Calculated properties

| Crystal | Space group | System | Functional | Remark | Result | observed |
|---|---|---|---|---|---|---|
| Al<sub>5</sub>B<sub>20</sub>C<sub>2</sub>N<sub>23</sub> | P1 | far pair | B3PW91 | doubtful: it includes the strain energy of another functional's geometry | interaction energy of the pair (negative for attraction) 0.095 eV | - |
| Hf<sub>2</sub>V<sub>3</sub>Pt | R-3m | - | HSE06 | - | density of states within about 0.4 eV of the Fermi level 0.578 states/eV per atom | - |
| TiTaO4 | P2/c | (010) surface, 11.3 Å film | PBEsol | - | magnetic moment 0.17 μB per atom | - |
| MoRu<sub>3</sub>Al<sub>2</sub>(110) | P4/mmm | 4.2 Å film | r2SCAN | - | computed band gap 0.00 eV | - |
| theta-Al<sub>2</sub>Cu | - | neutral vacancy on the Al sublattice, 24-atom cell | r2SCAN | - | density of states within about 0.4 eV of the Fermi level 0.342 states/eV per atom | - |
| RbLaS2 | R-3m | - | r2SCAN | - | lattice constant a 4.313 Å; lattice constant c 22.97 Å | a = 4.296 Å (X-ray diffraction) |
| Pt<sub>5</sub>Cu<sub>6</sub>Zn | Immm | neutral vacancy on the Pt sublattice (site 2 of 3), 36-atom cell | r2SCAN+D3(BJ) | doubtful: the average over energy may be far from the value at the Fermi level itself, and can even change the other way | density of states within about 0.4 eV of the Fermi level 0.540 states/eV per atom | - |
| NbRh2Pt | P4/mmm | Ti substituting for Nb, 1 in 8 | PET-OMAD-S (machine-learned potential) | - | substitution energy -0.75 eV | - |